ThNa2F6 [P-62m] by PBEsol => formation energy -3.55 eV per atom
VSnS3Se [P21/m] by PBE+D3(BJ) => formation energy -0.59 eV per atom
Ga2In2SSe3 [P3m1] by r2SCAN+D3(BJ) (remark: doubtful: it includes the strain energy of another functional's geometry) => formation energy -0.66 eV per atom
YPtGa3 [I-4m2] by PBE (remark: doubtful: it includes the strain energy of another functional's geometry) => formation energy -0.68 eV per atom
kesterite SnZnCu2Se4 by BLYP (remark: doubtful: it includes the strain energy of another functional's geometry) => formation energy -0.38 eV per atom [measured: formation enthalpy -392 kJ/mol (calorimetry of direct synthesis from the elements)]
Sn2SiGeO8 [Immm] by LDA (remark: doubtful: it includes the strain energy of another functional's geometry) => formation energy -2.21 eV per atom
TaNbAsP [Pmm2] by PBE => formation energy -0.79 eV per atom
Cd2RbCsBr6 [Fm-3m] by rev-vdW-DF2 => formation energy -1.48 eV per atom
NiAs-type CrSb by r2SCAN (remark: doubtful: it includes the strain energy of another functional's geometry) => formation energy -0.11 eV per atom [measured: formation enthalpy -5.999 kJ/mol (powder, 298 K, high-temperature direct synthesis calorimetry)]
ScInSiGeO7 [P1] by MACE-MPA-0 (machine-learned potential) => formation energy -2.55 eV per atom
W2SeTe3 [Pm], sheet, 1L by optB88-vdW => formation energy -0.01 eV per atom
WC-type NbN [P-6m2] by rev-vdW-DF2 (remark: doubtful: it includes the strain energy of another functional's geometry) => formation energy -1.33 eV per atom [measured: NbN (hexagonal): formation enthalpy -56.8 kcal/mol, or -1.23 eV/atom]
Ga3InSbP3 [R3m] by MACE-MPA-0 (machine-learned potential) => formation energy -0.26 eV per atom
Ta2MoCo [Fm-3m] by PBEsol (remark: doubtful: it includes the strain energy of another functional's geometry) => formation energy -0.13 eV per atom
Zr2HfGeO8 [P2/m] by PBEsol => formation energy -3.06 eV per atom
zinc-blende InP [F-43m] by PBEsol (remark: doubtful: it includes the strain energy of another functional's geometry) => formation energy -0.21 eV per atom [measured: formation enthalpy -88.7 kJ/mol (298 K)]